Simulation summary

InAl₃O₆ in No. 8, -2.25% equibiaxial strain in (100), other strain components zero
functional: WC
direction-averaged hole mass m_h (harmonic mean): 2.610 m_0

Ta₂Re₂S₅Se₃ in No. 6
functional: PBE+D3(BJ)
direction-averaged hole mass m_h (harmonic mean): 0.999 m_0

GaAl5P3As3 in P3m1
functional: r2SCAN+rVV10
direction-averaged hole mass m_h (harmonic mean): 0.321 m_0

TiSiC₂ in No. 156
functional: DFT-r2SCAN
direction-averaged hole mass m_h (harmonic mean): 0.662 m_0

Al₃PAsSb in No. 8
functional: PBE+D3(BJ)
remark: doubtful
direction-averaged hole mass m_h (harmonic mean): 0.411 m_0

Mg₄STe₃ in No. 115
functional: RPBE
remark: doubtful
direction-averaged hole mass m_h (harmonic mean): 0.505 m_0

HgBe₂SeTe₂ in No. 119
functional: WC
direction-averaged hole mass m_h (harmonic mean): 0.220 m_0

SnSiC₂ in No. 115, +1.6% [100] uniaxial strain
functional: DFT-PBE
direction-averaged hole mass m_h (harmonic mean): 0.369 m_0
ΔE vs. the undeformed cell: 3.056 meV per atom
applied uniaxial stress (σ > 0 for tension): 4.788 GPa

CaZnPt2F12 in P-1
functional: DFT-PBEsol
remark: doubtful
direction-averaged hole mass m_h (harmonic mean): 4.481 m_0

Cu₂ZnTiS₄ in No. 121
functional: DFT-r2SCAN
remark: doubtful
direction-averaged hole mass m_h (harmonic mean): 2.526 m_0

MoWO₆ in No. 99, -1.2% [110] uniaxial strain
functional: GLLB-SC
remark: doubtful: the cells may differ in a second way, such as a distortion that only some of them made, so their differences needn't come from the stated change
direction-averaged hole mass m_h (harmonic mean): 2.089 m_0

WS₂ in No. 194, -0.75% [11̄00] uniaxial strain
functional: PBE+D3(BJ)
direction-averaged hole mass m_h (harmonic mean): 0.644 m_0
ΔE vs. the undeformed cell: 0.768 meV per atom
applied uniaxial stress (σ > 0 for tension): -1.817 GPa
experimental value: WS2 (single layer, P63/mmc): hole mass = 0.4 m_e (monolayer, film, 110 K, ARPES)

ZrTiCo₂Bi₂ in No. 115
functional: DFT (LDA)
direction-averaged hole mass m_h (harmonic mean): 1.213 m_0
Voigt–Reuss–Hill shear modulus: 61.73 GPa
E_VRH: 162.1 GPa
elastic tensor component C11: 228.2 GPa
elastic tensor component C12: 122.9 GPa

HfGeSi₂O₈ in No. 44, at a pressure of 20 GPa
functional: AM05
direction-averaged hole mass m_h (harmonic mean): 1.493 m_0

InI, two-dimensional crystal, both in-plane lattice constants changed by +1.6%
functional: DFT-PBE
direction-averaged hole mass m_h (harmonic mean): 0.256 m_0

Fe₂Se₃O₉ in No. 176
functional: DFT-r2SCAN
remark: not the ground state; doubtful
direction-averaged hole mass m_h (harmonic mean): 3.313 m_0